DFT-PBE predicts that trigonal Ru2Pt (P-3m1, trigonal) (using the Ru2Co cell parameters) has a ρ0 × λ (∥ c) of 8.089 10⁻¹⁶ Ω m². DFT-PBEsol gives GaAl2B3N6 (P3m1) (+1.5% shear strain between [11-20] and [1-100]) a calculated minimum direct band gap of 3.516 eV. DFT-PBE gives MgIn2As2 (R-3m) a compression modulus of 47 GPa. DFT-PBE predicts that rhombohedral LaLuAl2O6 (R32, rhombohedral) has a calculated minimum direct band gap of 5.048 eV. DFT-r2SCAN gives orthorhombic ordered GaP0.5As0.5 (Pmn21, orthorhombic) ((001) biaxial strain, ε = -1%) an a-axis length of 3.894 Å, a unit-cell parameter b of 7.785 Å, a cell length c of 5.596 Å, a volumetric mass density of 4.804 g cm⁻³, a mean nearest-neighbour distance of 2.372 Å and a shortest Ga–X distance (X in the first shell) of 2.352 Å. DFT-PBE predicts that rhombohedral Ta3Se8 (R-3, rhombohedral) has a cell volume per atom of 24.6 A^3/atom. DFT-PBEsol predicts that GeSiC (Imm2) (-2% biaxial strain in the (001) plane) has an a-axis length of 3.301 Å, a unit-cell parameter b of 3.351 Å, a cell length c of 15.01 Å, a volumetric mass density of 4.510 g cm⁻³, a mean nearest-neighbour distance of 2.023 Å and a shortest C–X distance (X in the first shell) of 1.943 Å. DFT-PBE predicts that tetragonal CoPd2Ni (P4/mmm, tetragonal) (ε_biax = +3% in the (110) plane, all other strains zero) has an electronic DOS in a window of about ±0.2 eV centered on the Fermi energy of 1.682 states/eV per atom, a spin polarisation near the Fermi level of -81.83 %, a maximum local spin moment of 2.030 Bohr magnetons, an E(ε) − E(0) of 27.39 meV atom⁻¹ and a mean biaxial stress (tension positive) of 10.16 GPa. DFT-PBEsol gives a sheet of MoTe4Br (-1% uniaxial strain in its plane, at right angles to a shortest lattice vector) an E(ε) − E(0) of 0.172 meV atom⁻¹ and a σ2D (uniaxial, tensile positive) of -0.121 N/m. optB88-vdW predicts that monoclinic TiWAl6 (C2/m, monoclinic) has an electronic DOS in a window of about ±0.2 eV centered on the Fermi energy of 0.225 states/eV per atom. EAM (force field) predicts that orthorhombic ordered W0.5Mo0.5 (Cmmm, orthorhombic) (+1% uniaxial strain parallel to [001]) has an E(ε) − E(0) of 1.791 meV atom⁻¹ and an axial stress under uniaxial loading (tensile positive) of 3.628 GPa. DFT-PBEsol predicts that In2Ge2O7 (Fd-3m) (at 4.5 GPa) has a cell volume per atom of 10.4 A^3/atom. Experiment gives In2Ge2O7 (C2/m) at ambient pressure a volume of 12.54 Å³/atom (diffraction). DFT (LDA) gives monoclinic ZrSi2N4 (Pm, monoclinic) (remark: doubtful) a reciprocal of the direction-averaged inverse hole effective mass of 1.565 mₑ. WC gives monoclinic ordered PtNiGe0.5Si1.5 (Pm, monoclinic) (ε = +1.5% along [100], all other strain components zero) an electronic DOS in a window of about ±0.2 eV centered on the Fermi energy of 0.265 states/eV per atom. PET-OMAD-S (machine-learned potential) predicts that zinc-blende AlP (F-43m) (+1.5% biaxial strain in the (001) plane) has a lowest q = 0 optical phonon frequency ν_opt (minus sign if imaginary) of 422.0 cm⁻¹. rSCAN predicts that a freestanding sheet of AuAlSe2 (+3% in-plane biaxial strain) (remark: doubtful) has an IP of 5.72 eV. MACE-MPA-0 (machine-learned potential) predicts that rhombohedral ordered In0.5GaAl0.5O3 (R3, rhombohedral) (-1.5% uniaxial strain parallel to [1-100]) has an E(ε) − E(0) of 1.755 meV atom⁻¹ and an axial stress under uniaxial loading (tensile positive) of -3.677 GPa. revTPSS gives rhombohedral Sb (R-3m) (at 1.5 GPa) a cell volume per atom of 29.1 A^3/atom. When Sb (R-3m) at ambient pressure is measured, the volume is 30.21 Å³/atom (299 K, diffraction). SevenNet-0 (machine-learned potential) gives monoclinic Ti4VCrC4 (C2/m, monoclinic) (remark: without LO-TO splitting) a top zone-centre optical mode of 672 cm⁻¹. revTPSS gives cubic ordered Cd0.5Zn0.5Al2O4 (F-43m, cubic) a calculated minimum direct band gap of 3.076 eV. DFT-r2SCAN gives SrFe2ZrO6 (R32) a maximum local spin moment of 3.955 Bohr magnetons. MACE-MPA-0 (machine-learned potential) gives monoclinic CdSnGe2O7 (C2, monoclinic) (remark: without LO-TO splitting) a top zone-centre optical mode of 832 cm⁻¹. DFT-PBE predicts that rhombohedral TiTaW2Mo4 (R-3m, rhombohedral) ((0001) biaxial strain, ε = +1%) has an electronic DOS in a window of about ±0.2 eV centered on the Fermi energy of 0.622 states/eV per atom. DFT-PBE gives trigonal ordered In0.5Al0.5N (P3m1, trigonal) ((11-20) biaxial strain, ε = -2%) a cell volume per atom of 13.1 A^3/atom.